r2SCAN run on triclinic Sc₁₇Ti₄Ta₄C₂₁ in P1̄ finished: volume per atom = 13.3 Å³ per atom
r2SCAN+rVV10 run on orthorhombic scandium oxide fluoride in Pmmn finished: volume per atom = 11.5 Å³ per atom; vs lab value: ScOF (P21/c): volume 11.46 Å³/atom (diffraction)
r2SCAN run on rhombohedral PbMg₃Ti₄O₁₂ in R3̄ finished: volume per atom = 11.9 Å³ per atom
r2SCAN+rVV10 run on tetragonal NbReO₆ in P4̄2₁m, non-spin-polarized finished: volume per atom = 12.1 Å³ per atom
r2SCAN run on orthorhombic NiPd₂Te₂ in Ibam finished: volume per atom = 18.7 Å³ per atom
r2SCAN run on ZnSn3O7 in P-1 finished: volume per atom = 11.8 Å³ per atom
r2SCAN+rVV10 run on orthorhombic Rb₂Nb₄₀Sb₁₁Te₄I₂ in Imm2 finished: volume per atom = 21.5 Å³ per atom
r2SCAN run on tetragonal Zr₂Si₂AsTe in P4mm finished: volume per atom = 19.6 Å³ per atom
r2SCAN run on stannite-type AZTS finished: volume per atom = 22.9 Å³ per atom
r2SCAN run on orthorhombic yttrium oxyborate in Pnma finished: volume per atom = 13.1 Å³ per atom
r2SCAN run on α-titanium(II) oxide finished: volume per atom = 10.7 Å³ per atom; vs lab value: volume 10.80 Å³/atom (diffraction)
r2SCAN run on tetragonal MgPd in P4/mmm finished: volume per atom = 15.7 Å³ per atom; vs lab value: MgPd (Pm-3m): volume 15.19 Å³/atom (diffraction)
r2SCAN run on cubic ZrCu₄Zn in F4̄3m finished: volume per atom = 13.6 Å³ per atom
r2SCAN+rVV10 run on tetragonal RaBaCuScO₃Te in P4/nmm finished: volume per atom = 19.2 Å³ per atom
r2SCAN run on hexagonal Pd₁₂Cu₃Sb₄ in P6₃/m finished: volume per atom = 15.7 Å³ per atom
r2SCAN run on Mg2Zn in P-3 finished: volume per atom = 19.2 Å³ per atom
r2SCAN+D4 run on HfTe2 in P-3c1 finished: volume per atom = 33.3 Å³ per atom
r2SCAN+U run on orthorhombic FeTi₃O₈ in Immm finished: volume per atom = 10.4 Å³ per atom
r2SCANh run on cubic cadmium(II) telluride finished: volume per atom = 35.2 Å³ per atom; vs lab value: volume 34.01 Å³/atom (diffraction)
r2SCAN run on YCu in Cmcm finished: volume per atom = 21.5 Å³ per atom
PBEsol run on tetragonal NaTa₂In in P4/nmm finished: volume per atom = 21.9 Å³ per atom
r2SCAN run on orthorhombic Hf₄AlN₂ in Cmcm finished: volume per atom = 15.1 Å³ per atom
r2SCAN run on hexagonal CaFe₃Co₂ in P6/mmm finished: volume per atom = 14.8 Å³ per atom
r2SCAN run on hexagonal Ti₂PN in P6₃/mmc finished: volume per atom = 12.1 Å³ per atom